Computed values

Q: What does revPBE give for Sr3NbRu2O9 (space group Cmmm) (+2% biaxial strain in the (001) plane)?
A: The density of states within about 0.4 eV of the Fermi level is 0.384 states/eV per atom, the spin polarisation near the Fermi level is -24.83 % and the largest spin moment on one atom is 0.852 μB.

Q: What does DFT (LDA) give for AlInSiGeO7 (space group P1, no. 1) (remark: doubtful: it includes the strain energy of another functional's geometry)?
A: The formation energy is -2.60 eV/atom.

Task: estimate the r2SCAN+D3(BJ)-ATM result for TaMo2N3 (space group P-6m2, no. 187).
Answer: density of states within about 0.4 eV of the Fermi level 0.392 states/eV per atom

Q: What does Tersoff (force field) give for ordered Ge0.75Si0.25 (space group C2/m, no. 12) (ε_biax = -2% in the (001) plane)?
A: The energy relative to the unstrained cell is 9.964 meV/atom and the mean in-plane stress, positive in tension is -3.727 GPa.

Task: estimate the EAM (force field) result for Au7Ag (space group Pmmm, no. 47) (-0.75% [001] uniaxial strain).
Answer: energy relative to the unstrained cell 0.136 meV/atom and uniaxial stress, positive in tension -0.336 GPa

Q: What does SevenNet-0 (machine-learned potential) give for TiSiC2 (space group P63mc, no. 186)?
A: The shear modulus (Hill average) is 67.99 GPa, the Young's modulus (Hill average) is 182.5 GPa, the elastic constant C11 is 319.2 GPa, the elastic constant C12 is 161.3 GPa, the elastic constant C13 is 143.4 GPa and the elastic constant C33 is 228.6 GPa.

Q: What does DFT (LDA) give for Ta2CuAl (space group Pmmm, no. 47)?
A: The density of states within about 0.2 eV of the Fermi level is 0.547 states/eV per atom and the mean Fermi velocity is 4.045 10⁵ m/s.

Q: What does PBE0 give for ordered Sc0.25Al0.75N (space group Cm, no. 8)?
A: The calculated band gap is 5.79 eV.

Q: What does DFT-PBEsol give for a nanosheet of GaSe?
A: The electron affinity is 3.79 eV.

Q: What does CHGNet 0.3.0 (machine-learned potential) give for theta-Al2O3 (space group C2/m, no. 12)?
A: The volume is 9.7 Å³/atom.
As measured, it has a volume of 9.37 Å³/atom (diffraction).

Task: estimate the DFT-PBEsol result for CuAu-ordered In0.5Ga0.5P (space group P-4m2, no. 115) (+0.75% [110] uniaxial strain).
Answer: lattice constant a 3.998 Å, lattice constant c 5.676 Å, density 4.510 g/cm³, mean distance to the nearest neighbour 2.419 Å, shortest distance from In to its first shell of neighbours 2.523 Å and longest distance from In to its first shell of neighbours 2.523 Å

Q: What does PBEsol+D3(BJ) give for BPO4 (space group P21, no. 4) (at p = 15 GPa)?
A: The calculated smallest direct gap is 7.457 eV.

Task: estimate the rigid-ion Morse (force field) result for BaAl2SnO6 (space group I-42m, no. 121) (remark: without LO-TO splitting).
Answer: highest zone-center phonon frequency 816 cm-1

Q: What does DFT-r2SCAN give for MgTi11Si8 (space group P4/m) (-0.8% biaxial strain in the (001) plane)?
A: The density of states within about 0.4 eV of the Fermi level is 0.687 states/eV per atom.

Q: What does DFT-PBE give for NbZrN2 (space group P-6m2, no. 187)?
A: The density of states within about 0.2 eV of the Fermi level is 0.393 states/eV per atom and the mean Fermi velocity is 4.154 10⁵ m/s.

Task: estimate the PET-OMat-S (machine-learned potential) result for Mn3CoNi8 (space group Pmmm, no. 47).
Answer: formation energy -0.10 eV/atom

Task: estimate the PET-OMAD-S (machine-learned potential) result for InAg7O4 (space group C2/m) (+1.5% biaxial strain in the (001) plane).
Answer: volume 17.4 Å³/atom

Task: estimate the vdW-DF-C09 result for GaAlO3 (space group Cm, no. 8) (+1.6% (001) biaxial strain, out-of-plane dimension fixed).
Answer: mean electron effective mass 0.29 m_e

Task: estimate the DFT (LDA) result for ordered In0.75Ga0.25Se (space group P3m1, no. 156) (-1% [0001] uniaxial strain).
Answer: energy relative to the unstrained cell 0.337 meV/atom and uniaxial stress, positive in tension -0.368 GPa

Q: What does DFT-r2SCAN give for La2Ru3Fe3Si4 (space group P2/m, no. 10)?
A: The density of states within about 0.4 eV of the Fermi level is 0.583 states/eV per atom, the spin polarisation near the Fermi level is -36.66 % and the largest spin moment on one atom is 2.050 μB.

Task: estimate the DFT-PBE result for a nanosheet of Sn2GeSe6 (biaxial strain ε∥ = +1.5%) (remark: without LO-TO splitting).
Answer: highest zone-center phonon frequency 258 cm-1

Task: estimate the DFT-PBEsol result for FePtNi2 (space group Pmma, no. 51).
Answer: density of states within about 0.2 eV of the Fermi level 0.749 states/eV per atom, spin polarisation near the Fermi level -54.78 % and largest spin moment on one atom 2.987 μB

Task: estimate the DFT-PBE result for alpha-NiS (space group P63/mmc, no. 194) (ε_biax = +3.6% in the (0001) plane).
Answer: strain normal to the (0001) plane -2.878 %

Task: estimate the non-SCC DFTB (tight binding) result for α-quartz SiO2 (space group P3221, no. 154) (remark: without LO-TO splitting).
Answer: highest zone-center phonon frequency 1178 cm-1
As measured, SiO2 (P3221) has a highest zone-centre phonon of 1157 cm⁻¹ (1.5 K, infrared reflectivity fit).